Simulation summary

FeAlO3 (R-3) (temperature: 300) was studied in Boltzmann equation in PET-OMat, on a structure that the potential relaxed and DFT didn't, where its share of the lattice thermal conductivity that is tunnelling between modes at 300 K by the Boltzmann equation in a learned potential equals 3.26 %, its share of the heat-carrying phonons' scattering that is by four-phonon collisions at 300 K by the Boltzmann equation in a learned potential equals 3.7 %, its free path beyond which half of the heat is carried at 300 K by the Boltzmann equation in a learned potential equals 45.0 nm, its lattice thermal conductivity along a at 300 K by the Boltzmann equation in a learned potential equals 13.96 W/(m K), its lattice thermal conductivity along b at 300 K by the Boltzmann equation in a learned potential equals 13.96 W/(m K) and its lattice thermal conductivity along c at 300 K by the Boltzmann equation in a learned potential equals 15.51 W/(m K).
Within Boltzmann equation in PET-MAD, on a structure that the potential relaxed and DFT didn't, As1 Ga1 Mg2 N4 (I-4, tetragonal) (temperature: 300) is found to have a share of the lattice thermal conductivity that is tunnelling between modes at 300 K by the Boltzmann equation in a learned potential of 0.20 %, a share of the heat-carrying phonons' scattering that is by four-phonon collisions at 300 K by the Boltzmann equation in a learned potential of 1.8 %, a free path beyond which half of the heat is carried at 300 K by the Boltzmann equation in a learned potential of 170.6 nm, a lattice thermal conductivity along a at 300 K by the Boltzmann equation in a learned potential of 53.03 W/(m K), a lattice thermal conductivity along b at 300 K by the Boltzmann equation in a learned potential of 53.03 W/(m K) and a lattice thermal conductivity along c at 300 K by the Boltzmann equation in a learned potential of 58.38 W/(m K).
YBO3 (yttrium borate) (Cmcm, orthorhombic) (temperature: 300) was studied in Boltzmann equation in PET-MAD, on a structure that the potential relaxed and DFT didn't, where its share of the lattice thermal conductivity that is tunnelling between modes at 300 K by the Boltzmann equation in a learned potential equals 5.00 %, its share of the heat-carrying phonons' scattering that is by four-phonon collisions at 300 K by the Boltzmann equation in a learned potential equals 3.0 %, its free path beyond which half of the heat is carried at 300 K by the Boltzmann equation in a learned potential equals 47.5 nm, its lattice thermal conductivity along a at 300 K by the Boltzmann equation in a learned potential equals 6.08 W/(m K), its lattice thermal conductivity along b at 300 K by the Boltzmann equation in a learned potential equals 6.82 W/(m K) and its lattice thermal conductivity along c at 300 K by the Boltzmann equation in a learned potential equals 8.41 W/(m K).
As measured, GeO2 (P42/mnm) has a thermal conductivity of 52.9 W/(m K) (film, 1100 nm, along c, 300 K, time-domain thermoreflectance). Within Boltzmann equation in PET-MAD, on a structure that the potential relaxed and DFT didn't, GeO2 (germanium dioxide) (Pbcn, orthorhombic) (temperature: 300, grain: 20) is found to have a share of the lattice thermal conductivity that is tunnelling between modes at 300 K by the Boltzmann equation in a learned potential of 1.52 %, a share of the heat-carrying phonons' scattering that is by four-phonon collisions at 300 K by the Boltzmann equation in a learned potential of 1.7 %, a free path beyond which half of the heat is carried at 300 K by the Boltzmann equation in a learned potential of 67.2 nm, a lattice thermal conductivity along a at 300 K by the Boltzmann equation in a learned potential of 30.31 W/(m K), a lattice thermal conductivity along b at 300 K by the Boltzmann equation in a learned potential of 24.68 W/(m K) and a lattice thermal conductivity along c at 300 K by the Boltzmann equation in a learned potential of 30.59 W/(m K).